DFT results

- HfLi2 (P6/mmm): DFT-HSE06 (remark: doubtful: it includes the strain energy of another functional's geometry) formation energy 0.42 eV atom⁻¹
- NiC2N2S2 (C2/m): DFT-HSE06 calculated electronic band gap 2.76 eV [lab value: band gap 2.5 eV (powder, diffuse reflectance)]
- Cd4HgZnS6 (P3m1): DFT-PBEsol min. optical phonon freq. at Γ (imag. as negative) 22.22 cm^-1
- yttrium orthoarsenate (I41/a), on the lattice of ScAsO4: DFT (LDA) (remark: without LO-TO splitting) highest Γ-point phonon frequency 909 cm^-1 [lab value: unstrained YAsO4 (I41/amd): highest zone-centre phonon 888 cm⁻¹ (powder, Raman)]
- Ti2NbSi3 (P-6m2), on the lattice of Ti2NbAl3: DFT-r2SCAN near-Fermi-level density of states (DOS, window half-width ≈ 0.2 eV) 0.464 states/eV per atom, intraband plasma frequency ωp (isotropic average) 5.476 eV, in-plane Drude plasma frequency 6.345 eV, c-axis Drude plasma frequency 3.073 eV, product of resistivity and electron mean free path, averaged over directions 11.84 10⁻¹⁶ Ω m², in-plane ρ0 × λ (⊥ c) 8.943 10⁻¹⁶ Ω m²
- AsGa2Al2N5 (R3m), on the lattice of InGa2Al2N5: DFT-r2SCAN mean distance to the closest neighbouring atom 1.937 Å, average distance from the As site to its 4 nearest neighbors 2.156 Å
- Pb4SSe3 (R-3m): DFT-HSE06 calculated electronic band gap 0.79 eV
- Pb2SnS2Te (P-3m1): DFT-PBEsol elastic stiffness constant C44 49.05 GPa, Poisson's ratio (Voigt–Reuss–Hill average) 0.259, polycrystalline longitudinal sound velocity 3.586 km/s, polycrystalline transverse sound velocity 2.046 km/s, θD from elastic constants 224.7 K
- Al3GaGeAs2Se (Cm): MACE-MPA-0+D3(BJ) (machine-learned potential) polycrystalline shear modulus in the Voigt-Reuss-Hill approximation 29.91 GPa, E_VRH 79.20 GPa, maximum zone-centre phonon frequency ω_max of the modelled cell 355.3 cm^-1, energy of mixing ΔE_mix (reference states: Ga4GeAs2Se and Al4GeAs2Se, both in space group I-42m) -2.832 meV atom⁻¹, Poisson's ratio (Voigt–Reuss–Hill average) 0.324, polycrystalline longitudinal sound velocity 5.315 km/s
- ZrNbSi2Sb2 (P4mm): DFT-HSE06 bulk modulus 133 GPa
- Cs2Ca2AsBi (P4mm): PET-OMAD-S (machine-learned potential) elastic stiffness constant C44 6.97 GPa, Poisson's ratio (Voigt–Reuss–Hill average) 0.264, polycrystalline longitudinal sound velocity 2.692 km/s, polycrystalline transverse sound velocity 1.525 km/s, θD from elastic constants 148.1 K
- K3NaN4F2 (Cm): DFT-HSE06 near-Fermi-level density of states (DOS, window half-width ≈ 0.2 eV) 0.360 states/eV per atom
- Ru6AlSi (P4/mmm): PET-OMat-S (machine-learned potential) bulk modulus 231 GPa
- indium(III) arsenate (I-4): DFT-r2SCAN (remark: without LO-TO splitting) highest Γ-point phonon frequency 886 cm^-1
- PbMgSnHgTe4 (P2/m): DFT-PBEsol (remark: doubtful: the cell and its end members may not have kept one structure) energy of mixing ΔE_mix (reference states: PbSn2HgTe4 and PbMg2HgTe4, both in space group P2/m) 13.81 meV atom⁻¹
- Ba2MgS2Br2 (I4/mmm): DFT-PBEsol (remark: without LO-TO splitting) highest Γ-point phonon frequency 382 cm^-1
- In5P2AsSb2 (R3m): DFT-HSE06 calculated electronic band gap 0.00 eV
- Ba2RhPd (R3m), +2.25% uniaxial strain along [1-100], other dimensions held: optB88-vdW near-Fermi-level density of states (DOS, window half-width ≈ 0.2 eV) 0.710 states/eV per atom, average band velocity magnitude at EF 2.476 10⁵ m/s
- Cd6S5Te (P3m1): DFT-HSE06 calculated lowest direct bandgap 0.705 eV
- Sn2AsTe (R-3m): DFT-HSE06 formation energy -0.11 eV atom⁻¹
- MgTaNi2 (P4/mmm): DFT-PBEsol product of resistivity and electron mean free path, averaged over directions 12.37 10⁻¹⁶ Ω m², in-plane ρ0 × λ (⊥ c) 11.54 10⁻¹⁶ Ω m², out-of-plane (c-axis) ρλ product 14.45 10⁻¹⁶ Ω m², Poisson's ratio (Voigt–Reuss–Hill average) 0.299, polycrystalline longitudinal sound velocity 4.526 km/s, polycrystalline transverse sound velocity 2.423 km/s
- ThCr2Si2-type GdIr2Si2, +2% biaxial strain in the (001) plane, other dimensions held: MGGAC near-Fermi-level density of states (DOS, window half-width ≈ 0.4 eV) 0.299 states/eV per atom, max. atomic spin moment ms 6.886 μB
- Mg5PdZn (P4/mmm): DFT-HSE06 min. optical phonon freq. at Γ (imag. as negative) 96.87 cm^-1
- Hf3B4 (Immm): DFT-r2SCAN min. optical phonon freq. at Γ (imag. as negative) 148.6 cm^-1
- KBiF4 (I41/amd): DFT-r2SCAN mean atomic volume 16.2 Å³ per atom
- Y2CF2 (P-3m1): DD-RSH-CAM calculated electronic band gap 2.32 eV
- Ba5Sb2OSe (P4/mmm): DFT-HSE06 min. optical phonon freq. at Γ (imag. as negative) -60.02 cm^-1
- Rb2TeBr4 (I4/mmm): DFT (LDA) polycrystalline shear modulus in the Voigt-Reuss-Hill approximation 8.37 GPa, E_VRH 21.05 GPa, elastic stiffness constant C11 31.26 GPa, elastic stiffness constant C12 9.74 GPa, elastic stiffness constant C13 7.90 GPa
- SrAu2GaSn (Imm2): r2SCAN-L formation energy -0.53 eV atom⁻¹
- KRbS (P63/mmc): DFT (LDA) (remark: doubtful: the cell is unstable against strain in DFT) elastic stiffness constant C11 39.41 GPa, elastic stiffness constant C12 43.10 GPa, elastic stiffness constant C13 7.46 GPa, elastic stiffness constant C33 39.85 GPa, elastic stiffness constant C44 12.03 GPa
- ZnPbP2 (I-42d): DFT-PBEsol (remark: without LO-TO splitting) highest Γ-point phonon frequency 334 cm^-1
- NaScTe2 (P63/mmc): DFT-PBEsol formation energy -1.16 eV atom⁻¹